Calculations on NaAlGe2Se2 (space group R3m) with r2SCAN+rVV10 yield a mean atomic volume of 24.4 A^3/atom.
Calculations on PtOF₂ (space group Pbcn) with r2SCAN+rVV10 yield a mean atomic volume of 11.4 A^3/atom.
Calculations on Sr₃Au₂O₄ (space group Pnma) with r2SCAN yield a mean atomic volume of 18.7 A^3/atom.
With r2SCAN, we obtain for Pt₂WO₅ (space group P1) a mean atomic volume of 13.5 A^3/atom.
With r2SCAN+rVV10, we obtain for Pb₃ZrO₅ (space group P2₁/c) a mean atomic volume of 17.9 A^3/atom.
With r2SCAN+rVV10, we obtain for Cs₂HgSnTe₄ (space group I-42m) a mean atomic volume of 38.8 A^3/atom.
Calculations on MgTaO (space group Cm) (no spin) with r2SCAN yield a mean atomic volume of 12.5 A^3/atom.
With r2SCAN, we obtain for Mn₂Au₃Si (space group P4/nmm) a mean atomic volume of 16.2 A^3/atom.
With r2SCAN+rVV10, we obtain for Bi₂CuInO₆ (space group Pbca) a mean atomic volume of 13.5 A^3/atom.
With r2SCAN, we obtain for Sn₆Ge (space group C2/c) a mean atomic volume of 33.4 A^3/atom.
Calculations on molybdenum pentoxide (space group P-1) with r2SCAN+U yield a mean atomic volume of 15.5 A^3/atom.
With r2SCAN, we obtain for Li2TiF6 (space group P42/mnm) a mean atomic volume of 10.5 A^3/atom. In experiments on it, the volume is 10.64 Å³/atom (diffraction).
Calculations on CrCoIrPdPtZn₃ (space group P4mm) with r2SCAN yield a mean atomic volume of 13.5 A^3/atom.
With r2SCAN, we obtain for TaV₂In (space group Cmcm) a mean atomic volume of 16.9 A^3/atom.
With r2SCAN, we obtain for CuSi₂ (space group P-3) a mean atomic volume of 16.9 A^3/atom.
Calculations on Mg₃O₂(TeO₃) (space group P6₃mc) with r2SCAN+rVV10 yield a mean atomic volume of 15.0 A^3/atom.